We ran r2SCAN+U on CsMnGa₂(PO₄)₃·2H₂O (#15) and found that its 1D u_rms(Cs) at 298 K is 0.135 Å, its 1D u_rms(Mn) at 298 K is 0.094 Å, its 1D u_rms(Ga) at 298 K is 0.072 Å, its 1D u_rms(H) at 298 K is 0.179 Å, its 1D u_rms(P) at 298 K is 0.076 Å and its 1D u_rms(O) at 298 K is 0.106 Å. When LiNbO3-type MgTiO3 (R3c) (at 600 K) is calculated with r2SCAN meta-GGA, the 50% quantile of the κL-weighted phonon frequency distribution is 119 cm-1 and the 90% quantile of the κL-weighted phonon frequency distribution is 300 cm-1. When CB electrons in Sr₃Ga₃Ge₂TaO₁₄ (#150) is calculated with r2SCAN+SOC, the Seebeck coefficient at 900 K and a carrier concentration of 1e+18 cm⁻³ is -544 μV/K, the Seebeck coefficient at 900 K and a carrier concentration of 1e+19 cm⁻³ is -347 μV/K, the Seebeck coefficient at 900 K and a carrier concentration of 1e+20 cm⁻³ is -165 μV/K and the Seebeck coefficient at 900 K and a carrier concentration of 1e+21 cm⁻³ is -38 μV/K. When ZrNb(PO₄)₃ (#161) is calculated with r2SCAN meta-GGA, the Fröhlich coupling constant α for electrons is 5.41, the polaron binding energy E_pol (electron) is 518 meV, the αh is 8.16 and the average LO phonon energy is 88 meV. We ran r2SCAN meta-GGA on calcite-type GaBO₃ (#167) and found that its phonon cutoff frequency is 1422 cm-1, its frequency of the highest longitudinal optical (LO) mode at the Γ point is 1422 cm-1, its mean vibrational frequency is 562 cm-1, its equivalent Debye temperature for the first phonon frequency moment is 1078 K, its max. phononic bandgap width is 291 cm-1 and its zero-point energy (ZPE) is 104.5 meV/atom. We ran r2SCAN+U on Ca₂W₃O₈ (#8) and found that its phonon cutoff frequency is 777 cm-1, its frequency of the highest longitudinal optical (LO) mode at the Γ point is 777 cm-1, its mean vibrational frequency is 371 cm-1, its equivalent Debye temperature for the first phonon frequency moment is 712 K, its max. phononic bandgap width is 0 cm-1 and its zero-point energy (ZPE) is 69.1 meV/atom. When KMnAs (P4/nmm) (at 300 K) is calculated with r2SCAN+rVV10, the κL along a is 7.3 W/m·K, the lattice contribution to the b-axis thermal conductivity is 7.3 W/m·K and the κ_lat (c axis) is 2.2 W/m·K. When NbSiAs (P4/nmm) is calculated with HSE06+SOC, the undoped electrical conductivity over relaxation time at 300 K is 84 ×10¹⁸ per Ω m s, the undoped electrical conductivity over relaxation time at 600 K is 95 ×10¹⁸ per Ω m s and the undoped electrical conductivity over relaxation time at 900 K is 110 ×10¹⁸ per Ω m s. When CB electrons in KP (#19) is calculated with r2SCAN+SOC, the maximum PF/τ at 300 K is 5.4 ×10¹⁰ W/(m K² s), the maximum PF/τ at 600 K is 14 ×10¹⁰ W/(m K² s) and the maximum PF/τ at 900 K is 25 ×10¹⁰ W/(m K² s). We ran r2SCAN+SOC on As₅Te₇I (#8) (remark: The undoped crystal's own electrons and holes change the coefficient by 10 μV/K or more up to 10¹⁹ per cm³ at 600 K and up to 10²⁰ at 900 K, and the second set's often at heavier doping and lower temperature too. Those values, of which some even have their sign reversed, hang on the gap, and on giving electrons and holes the same relaxation time. r2SCAN usually makes a gap too narrow. HSE06 gives these bands a gap of 0.57 eV) and found that its intrinsic thermopower along the most conductive direction at 300 K is -360 μV/K, its intrinsic thermopower along the most conductive direction at 600 K is -246 μV/K, its intrinsic thermopower along the most conductive direction at 900 K is -184 μV/K, its intrinsic thermopower along the second most conductive direction at 300 K is -315 μV/K, its intrinsic thermopower along the second most conductive direction at 600 K is -129 μV/K and its intrinsic thermopower along the second most conductive direction at 900 K is -75 μV/K. We ran r2SCAN+SOC on CB electrons in villiaumite (NaF) and found that its maximum PF/τ at 300 K is 3.2 ×10¹⁰ W/(m K² s), its maximum PF/τ at 600 K is 8.9 ×10¹⁰ W/(m K² s) and its maximum PF/τ at 900 K is 16 ×10¹⁰ W/(m K² s). We ran r2SCAN meta-GGA on Ag₃CuS₂ (#88) and found that its centroid of the Ag-projected phonon DOS is 70 cm-1, its centroid of the Cu-projected phonon DOS is 135 cm-1 and its centroid of the S-projected phonon DOS is 234 cm-1. When mobile holes (h⁺) in HfTiO₄ (#18) is calculated with HSE06+SOC, the maximum PF/τ at 300 K is 17 ×10¹⁰ W/(m K² s), the maximum PF/τ at 600 K is 38 ×10¹⁰ W/(m K² s) and the maximum PF/τ at 900 K is 47 ×10¹⁰ W/(m K² s). When mobile holes (h⁺) in GaAlAsP (#160) is calculated with HSE06+SOC, the Seebeck coefficient at 900 K and a carrier concentration of 1e+18 cm⁻³ is 670 μV/K, the Seebeck coefficient at 900 K and a carrier concentration of 1e+19 cm⁻³ is 473 μV/K, the Seebeck coefficient at 900 K and a carrier concentration of 1e+20 cm⁻³ is 283 μV/K and the Seebeck coefficient at 900 K and a carrier concentration of 1e+21 cm⁻³ is 125 μV/K. We ran r2SCAN+U on V(PO4)F (C2/c) (at 300 K) and found that its median speed of the phonons responsible for heat conduction along the easiest heat-flow direction is 3.4 km/s and its τ_median of heat carriers along the axis of largest κ is 7.6 ps. We ran HSE06+SOC on CB electrons in Sc₂In₄O₉ (#165) and found that its Seebeck coefficient at 300 K and a carrier concentration of 1e+18 cm⁻³ is -349 μV/K, its Seebeck coefficient at 300 K and a carrier concentration of 1e+19 cm⁻³ is -164 μV/K and its Seebeck coefficient at 300 K and a carrier concentration of 1e+20 cm⁻³ is -49 μV/K. When HoCrTeO₆ (#163) (at T = 300 K) is calculated with r2SCAN+U, the κL along a is 13 W/m·K, the lattice contribution to the b-axis thermal conductivity is 13 W/m·K and the κ_lat (c axis) is 11 W/m·K. Experiment gives GaMo4S8 (F-43m) a volume of 17.77 Å³/atom (diffraction). We ran r2SCAN meta-GGA on lacunar spinel GaMo₄S₈ (#216) and found that its cell volume per atom is 18.0 Å3/atom. When Zr6Ni16Ge7 (Fm-3m) is calculated with r2SCAN meta-GGA (remark: without LO-TO splitting), the highest optical phonon frequency at Γ is 311 cm-1. When wurtzite BP is calculated with r2SCAN meta-GGA (remark: signs depend on the cell's orientation), the electronic contribution to the Pockels coefficient r13 is -0.25 pm/V, the electronic contribution to the Pockels coefficient r51 is -0.24 pm/V and the electronic contribution to the Pockels coefficient r33 is 0.25 pm/V. When AmAsO4 (I41/a) (at 600 K) is calculated with r2SCAN meta-GGA, the a-axis lattice thermal conductivity of a single 100 nm grain is 2.7 W/m·K, the intragrain lattice thermal conductivity along b for a grain size of 100 nm is 2.7 W/m·K and the intragranular κ_lat along the c axis (grain size 100 nm) is 2.1 W/m·K. When mobile holes (h⁺) in Hf₂TiNi₂Pd₂As₄ (#6) is calculated with r2SCAN+SOC (remark: The undoped crystal's own electrons and holes change the coefficient by 10 μV/K or more up to 10²⁰ per cm³ at 300 K, up to 10²¹ at 600 K and up to 10²¹ at 900 K, and the second set's often at heavier doping and lower temperature too. Those values, of which some even have their sign reversed, hang on the overlap, and on giving electrons and holes the same relaxation time. r2SCAN can close a real gap. HSE06 gives these bands no gap), the Seebeck coefficient at 900 K and a carrier concentration of 1e+18 cm⁻³ is -3 μV/K, the Seebeck coefficient at 900 K and a carrier concentration of 1e+19 cm⁻³ is -3 μV/K, the Seebeck coefficient at 900 K and a carrier concentration of 1e+20 cm⁻³ is 3 μV/K and the Seebeck coefficient at 900 K and a carrier concentration of 1e+21 cm⁻³ is 36 μV/K. We ran r2SCAN+rVV10 on La₂TeS₂ (#164) and found that its r.m.s. amplitude of thermal vibration of La along the c-axis at T = 298 K is 0.094 Å, its rms displacement of La perpendicular to c at 298 K is 0.094 Å, its r.m.s. amplitude of thermal vibration of Te along the c-axis at T = 298 K is 0.092 Å, its rms displacement of Te perpendicular to c at 298 K is 0.103 Å, its r.m.s. amplitude of thermal vibration of S along the c-axis at T = 298 K is 0.099 Å and its rms displacement of S perpendicular to c at 298 K is 0.099 Å. We ran r2SCAN meta-GGA on SnGeSi2 (I-42d) and found that its highest linear electro-optical (Pockels) coefficient is 0.23 pm/V, its maximum electro-optic figure of merit n³r is 12.4 pm/V and its max. EO figure of merit n³r/εr (εr parallel to the field) is 0.87 pm/V.